{"compound": "monoclinic nickel phosphorus trisulfide (NiPS₃)", "space_group": "C2/m, monoclinic", "experiment": "ordered moment 1.05 μB (monoclinic layered honeycomb, for Ni, quoted from earlier experiment)", "method": "PBEsol", "spin magnetic moment μS on the nickel atom [μB]": 1.00}
{"compound": "tetragonal trinickel phosphide", "method": "PBE", "spin magnetic moment μS on the nickel atom [μB]": 0.00}
{"compound": "hexagonal Ni₂Mo₃O₈", "space_group": "P6₃mc, hexagonal", "experiment": "ordered moment 1.47 μB (hexagonal, polar honeycomb M2Mo3O8 type, single crystal, for Ni, 2 K, single-crystal neutron diffraction)", "method": "PBEsol", "spin magnetic moment μS on the nickel atom [μB]": 1.36}
{"compound": "rock salt nickel oxide", "experiment": "ordered moment 2 μB (for Ni, bulk)", "method": "PBEsol", "spin magnetic moment μS on the nickel atom [μB]": 1.29}